Computed values

cubic AlPd4 (space group P213, #198) was studied in DFT-r2SCAN, where its average volume per atom equals 14.7 Å³ per atom. Lu6PS4 (space group Cmcm) was studied in DFT-PBEsol, where its average volume per atom equals 19.5 Å³ per atom. When Na3ScBr6 (P-31c) is measured, the volume is 29.78 Å³/atom (diffraction). Na3ScBr6 (space group P-31c) was studied in CHGNet 0.3.0 (machine-learned potential), where its average volume per atom equals 31.8 Å³ per atom. When MoTe2 (P63/mmc) is measured, the volume is 24.96 Å³/atom (diffraction). Within rev-vdW-DF2, 3R-MoTe2 (space group R3m) is found to have an average volume per atom of 25.5 Å³ per atom. Within DFT-r2SCAN, orthorhombic Hf2SeZr (space group Cmcm, #63) is found to have an average volume per atom of 20.2 Å³ per atom. Within PBE0, antiperovskite Sr3SnO (space group Pm-3m) is found to have an average volume per atom of 27.3 Å³ per atom. cubic CoNb6Rh (space group Pm-3, #200) was studied in MS0, where its average volume per atom equals 16.4 Å³ per atom. Within PET-OMAD-S (machine-learned potential), tetragonal B2GeIr2 (space group I4/mmm, #139) is found to have an average volume per atom of 11.5 Å³ per atom. orthorhombic Cd3Se2Te (space group Imm2, #44) was studied in DFT-r2SCAN, where its average volume per atom equals 30.9 Å³ per atom. tetragonal AgN4NaTa2 (space group I-4, #82) was studied in DFT-PBEsol, where its average volume per atom equals 14.8 Å³ per atom. Within DFT-r2SCAN, Sr4CdCuP2As2 (space group Cm) is found to have an average volume per atom of 27.3 Å³ per atom. rhombohedral CoNiSi3Ta (space group R3m, #160) was studied in DFT-r2SCAN, where its average volume per atom equals 13.9 Å³ per atom.